Calculated properties

Au1 K2 Na2 (P4/nmm, #129), spin polarization neglected | r2SCAN | volume per atom 48.7 A^3/atom
Ba1 Cd2 Ge1 Si1 (I4mm, #107) | r2SCAN | volume per atom 24.4 A^3/atom
lithium phosphinate (C2/m, #12) | r²SCAN+D4 | volume per atom 12.3 A^3/atom [experiment: volume = 12.86 Å³/atom (293 K, diffraction)]
Ag2 Ca1 Tl1 (Fm-3m, #225) | r2SCAN | volume per atom 22.2 A^3/atom
Ba3 Nb4 O14 Ra1 (P2<sub>1</sub>, #4) | r2SCAN | volume per atom 15.3 A^3/atom
As2 B1 Hf3 Mo3 (P-62m, #189) | r2SCAN | volume per atom 15.9 A^3/atom
ZnGa2 (P4/mmm) | r2SCAN | volume per atom 17.2 A^3/atom
Hf1 Mg1 Rh2 (Fm-3m, #225) | r2SCAN | volume per atom 15.8 A^3/atom
Br5 Mg1 Mn1 (P1, #1) | r²SCAN+rVV10 | volume per atom 27.6 A^3/atom
Ca1 Ni1 Si1 (Pnma, #62) | r2SCAN | volume per atom 16.9 A^3/atom
Ca1 Mg1 O6 Ti2 (R-3, #148) | r2SCAN | volume per atom 11.2 A^3/atom
B4 C1 Re3 (P6<sub>3</sub>/mmc, #194) | r2SCAN | volume per atom 9.3 A^3/atom
Ni2In-type dimagnesium germanide | PBEsol | volume per atom 19.2 A^3/atom
Cs2NaSbCl6 (R3m) | r²SCAN+rVV10 | volume per atom 44.1 A^3/atom
Ac1 K1 Po2 (P-3m1, #164) | r²SCAN+rVV10 | volume per atom 44.0 A^3/atom
C1 Ga2 Mo2 (P-3m1, #164) | r2SCAN | volume per atom 14.2 A^3/atom
K3PO2S2 (Cmc21) | r²SCAN+rVV10 | volume per atom 23.1 A^3/atom
Fe1 Ir3 (Pm-3m, #221) | r2SCAN | volume per atom 13.8 A^3/atom
rock-salt muriate of potash (Fm-3m, #225) | HSE06 | volume per atom 31.9 A^3/atom [experiment: volume = 31.15 Å³/atom (diffraction)]
Li2 Sb2 Sr1 (I4/mmm, #139) | r2SCAN | volume per atom 25.6 A^3/atom
Pa2 Sb3 Te1 (P4mm, #99) | r²SCAN+rVV10 | volume per atom 28.0 A^3/atom
P2 S1 (C222<sub>1</sub>, #20) | r²SCAN+rVV10 | volume per atom 23.9 A^3/atom
TaSeS (R3m) | PBE | volume per atom 23.5 A^3/atom
Mg1 O4 Rh2 (Pnma, #62), spin polarization neglected | r2SCAN | volume per atom 10.7 A^3/atom [experiment: Mg1 O4 Rh2 (Fd-3m): volume = 11.08 Å³/atom (diffraction)]